Simulation summary

[optB86b-vdW] BP (boron phosphide) in P-6m2, two-dimensional (2D) nanosheet, 2-layer: calculated direct gap Eg,dir = 0.802 eV; vs measured: BP (F-43m): smallest direct gap = 4.25 eV (film, photo- and electroreflectance)
[PBEsol] zinc-blende AlAs in F-43m: formation energy = -0.43 eV atom⁻¹; vs measured: formation enthalpy = -116.32 kJ/mol (298.15 K)
[PBEsol] ordered Ge0.5Si2.5N4 in Pm, neutral nitrogen monovacancy (V_N) (site 3 of 8), supercell size: 28 atoms, reference: pure elements (remark: doubtful): formation energy = 4.51 eV
[PET-OMAD-S+D3(BJ) (machine-learned potential)] ordered W0.5Mo0.5S2 in P-6m2, neutral sulfur monovacancy (V_S) (next to 3 W), supercell size: 24 atoms, reference: pure elements: formation energy = 3.71 eV